Computed values

According to r2SCAN+SOC, the neutral magnesium vacancy (next to 4 Au, 6 Mg and 4 Zn) in ZnAu₂Mg₃ [P4/mmm] (24-atom cell) has an electronic density of states near the Fermi level (within about 0.4 eV) of 0.268 states/eV per atom.
At the r²SCAN level, P substituting for O (site 3 of 5) in B-type Sc2O3 [C2/m] (1 in 27) shows a theoretical largest energy gap near the Fermi level of 1.276 eV and a theoretical gap between the highest occupied and lowest unoccupied levels of 0.696 eV. Measurements on undoped Sc2O3 (Ia-3) find an optical gap of 5.65 eV (polycrystal, Tauc analysis of the UV absorption edge).
According to r²SCAN, Ge substituting for Al in CaNbIr2Al [I-4m2] (1 in 5) has an a-axis length of 4.162 angstrom, a lattice parameter c of 11.12 angstrom, a mean distance between the dopant and its 4 nearest neighbours of 2.558 angstrom and a relative variation of the volume per atom of -0.142 %.
According to AM05, cadmium replacing gallium in GaAu₂Mn [Fm-3m] (1 in 8) has an electronic density of states near the Fermi level (within about 0.4 eV) of 0.423 states/eV per atom, a degree of spin polarisation around EF of -22.58 %, a net spin magnetic moment per cell of 32.21 μ_B and a largest atomic spin magnetic moment of 3.851 μ_B.